{"formula": "orthorhombic silver indium sulfide", "experiment": "AgInS2 (chalcopyrite, I-42d): density 5 g/cm³ (X-ray)", "xc": "r2SCAN+rVV10", "crystal density [g/cm3]": 4.91, "E_hull (compound itself excluded from the hull) [meV/atom]": -9, "crystal binding energy relative to isolated atoms [eV per atom]": 3.55}
{"formula": "CaMnSi2O6", "sg": "C2/c", "xc": "r2SCAN+U", "elongation of the equilibrium morphology": 1.19, "flatness of the equilibrium crystal habit": 1.16, "surface area fraction of the dominant form on the equilibrium crystal shape [%]": 54, "area-weighted mean surface energy from the Wulff construction [J/m^2]": 0.95, "formation energy of a 5 nm nanoparticle [eV per atom]": -2.948, "Wulff crystal sphericity": 0.88}
{"formula": "Li2HgSiO4", "sg": "Pc", "xc": "DD-RSH-CAM with spin-orbit coupling", "calculated Eg^dir − Eg (DD-RSH-CAM) [eV]": 0.09}
{"formula": "ordered CaSe0.5S0.5", "sg": "P6_3/mmc", "xc": "evGW0", "calculated Eg [eV]": 4.4}
{"formula": "WO3", "sg": "P213", "experiment": "WO3 (P21/c): bulk modulus 27 GPa", "xc": "r2SCAN+U", "B0 [GPa]": 99}
{"formula": "Si3As2H6", "sg": "I-43m", "xc": "DFT-r2SCAN", "average volume per atom [Å^3/atom]": 19}
{"formula": "La4Ni14Br", "sg": "Cmmm", "xc": "DFT-r2SCAN", "average volume per atom [Å^3/atom]": 17}
{"formula": "AlHfF7", "sg": "P21/c", "xc": "DFT-r2SCAN", "B0 [GPa]": 107}
{"formula": "Be7N9OP3", "sg": "Pmm2", "xc": "r2SCAN+rVV10", "crystal density [g/cm3]": 3.24, "E_hull (compound itself excluded from the hull) [meV/atom]": 20, "crystal binding energy relative to isolated atoms [eV per atom]": 5.58}
{"formula": "Ag4Ga3Sc8Sn(111)", "sg": "Pm-3m", "xc": "DFT-r2SCAN", "E_surf [J/m^2]": 1.3}
{"formula": "Sc4Cr5MoO24", "sg": "P21212", "xc": "DFT-HSE06", "calculated minimum direct band gap [eV]": 3.91, "calculated E_gap with SO coupling [eV]": 3.83}
{"formula": "MgIn2O4 (magnesium indium oxide)", "sg": "Imma", "xc": "the study of doping limits (r2SCAN, against HSE06's band edges)", "p-type pinning energy relative to the VBM [eV]": 2.04, "EC − EF at the n-type doping limit [eV]": -0.70}
{"formula": "monoclinic cobalt monogermanide", "sg": "C2/m", "xc": "DFT-r2SCAN", "shear modulus of elasticity [GPa]": 96, "modulus of elasticity [GPa]": 242}
{"formula": "Mg3Ni4O8", "sg": "R-3m", "xc": "r2SCAN+U", "maximum local moment m_max [μ_B]": 1.70, "μ0M [T]": 0.00, "FM stabilisation energy against the most favourable competing order [meV per magnetic atom]": -2}
{"formula": "MgBe2Al2N4", "sg": "P-3m1", "xc": "a search for surface states (r2SCAN)", "calculated total extent of surface states into the band gap [eV]": 0.19, "calculated band gap narrowing due to occupied surface states [eV]": 0.00, "calculated in-gap extent of unoccupied surface states below the bulk CBM [eV]": 0.19}
{"formula": "LaNbO4", "sg": "I41/a", "experiment": "LaNbO4 (monoclinic fergusonite, C2/c): band gap 4.35 eV (powder, UV-vis diffuse reflectance); LaNbO4 (monoclinic, C2/c): density 5.906 g/cm³ (powder, X-ray density, XRD unit cell)", "xc": "DFT-HSE06", "calculated minimum direct band gap [eV]": 5.93, "crystal density [g/cm3]": 5.80, "E_hull (compound itself excluded from the hull) [meV/atom]": -84}
{"formula": "Al17Gd8Lu4N3O45Si3", "sg": "P1", "xc": "an estimate of Ce³⁺'s light (r2SCAN+U ΔSCF and a learned potential's force constants, scaled to measurement)", "estimated Ce³⁺ 5d–4f photoluminescence (PL) energy [eV]": 1.98}
{"formula": "Fe3Al3Si2", "sg": "P-1", "xc": "DFT-r2SCAN", "ΔHf [eV per atom]": -0.2}
{"formula": "O5PSb", "sg": "C2/c", "xc": "r2SCAN+rVV10", "ΔHf [eV per atom]": -2.0}
{"formula": "BHf2O", "sg": "Fd-3m", "xc": "DFT-r2SCAN", "net magnetization [μB per atom]": 0.0}
{"formula": "CdO2Tl2", "sg": "R-3m", "xc": "DFT-r2SCAN", "crystal density [g/cm3]": 9.57, "E_hull (compound itself excluded from the hull) [meV/atom]": 10, "crystal binding energy relative to isolated atoms [eV per atom]": 3.07}
{"formula": "Br9Cu2H4Li2Mg2P", "sg": "P1", "xc": "DFT-r2SCAN", "ΔHf [eV per atom]": -1.0}
{"formula": "Ti4C3N", "sg": "Pm-3m", "xc": "DFT-PBEsol", "calculated Eg [eV]": 0.0}
{"formula": "Ca3Pd4Pb13", "sg": "Pm-3n", "case": "(110) surface, slab: large", "xc": "RPBE", "H adsorption energy (RPBE) [eV]": 0.20, "*CO adsorption energy ΔE from RPBE [eV]": -0.59, "energy of adsorption of H minus that of CO using the Hammer–Hansen–Nørskov revised PBE (RPBE) functional [eV]": 0.79}